At the r²SCAN level, IrPd2Al2Bi (space group P4/nmm) shows a shear elastic modulus of 51 GPa and an elastic modulus of 132 GPa.

At the r²SCAN+rVV10 level, KTi12Sn2Bi4Sb8 (space group P6/mmm) shows a formation enthalpy of -0.46 eV per atom.

At the r²SCAN level, Mg$_2$Ti$_3$Pt$_{23}$ intermetallic (space group R$\bar{3}$m, No. 166) shows a K$_0$ of 247 GPa.

According to r²SCAN, MgTa2O6 (space group P321) has a density ρ of 7.74 g/cm^3, a formation energy ΔE$_{cp}$ relative to the most competing phases of 37 meV atom⁻¹ and a cohesive energy per atom of 6.96 eV per atom.

According to r²SCAN, Pd4AuHg3 (space group P4/mmm) has a K$_0$ of 139 GPa.

According to r²SCANh, Sr2CaWO6 (space group I4/m) has a mean atomic volume of 13.8 A^3/atom. Experimentally, Sr2CaWO6 (P21/c) has a volume of 13.84 Å³/atom (293 K, diffraction).

At the HSE level, rubidium silver rhodium iodide (Rb$_5$AgRh$_4$I$_{18}$) (space group P3m1, No. 156) shows a calculated direct band gap of 0.65 eV and a calculated fundamental gap including spin–orbit effects of 0.43 eV.

At the r²SCAN level, NbRu$_3$Ga$_4$ intermetallic (space group Im$\bar{3}$m, No. 229) shows a mean atomic volume of 14.2 A^3/atom.

According to HSE, Ca5Ge2Te2 (space group Cmce) has a calculated direct band gap of 1.60 eV and a calculated fundamental gap including spin–orbit effects of 1.48 eV.

According to r²SCAN+rVV10, the (100) surface plane of actinium selenide (AcSe) (space group Fm$\bar{3}$m, No. 225) has a surface energy of 0.68 J m⁻².

According to r²SCAN+rVV10, Er$_9$Zr$_2$Co$_2$Ni$_6$Bi$_{11}$ (space group C2, No. 5) has a density ρ of 10.78 g/cm^3, a formation energy ΔE$_{cp}$ relative to the most competing phases of 44 meV atom⁻¹ and a density of states at the Fermi level of 0.07 per eV per atom.

According to r²SCAN, the (20-1) surface of AuGe6P6 (space group C2/m) has a surface energy of 0.10 J m⁻².

At the r²SCAN level, the (110) surface plane of zinc gallium aluminum oxide (ZnGaAlO$_4$) (space group Imma, No. 74) shows a surface energy of 1.50 J m⁻².

According to r²SCAN, SrLaScZrO$_6$ (space group Pc, No. 7) has a density ρ of 5.60 g/cm^3, a formation energy ΔE$_{cp}$ relative to the most competing phases of 7 meV atom⁻¹ and a cohesive energy per atom of 6.94 eV per atom.

At the r²SCAN level, Y3NbO7 (space group P1) shows a formation enthalpy of -3.63 eV per atom.

At the r²SCAN level, CuAlGeSiP$_4$ (space group I$\bar{4}$, No. 82) shows a formation enthalpy of -0.35 eV per atom.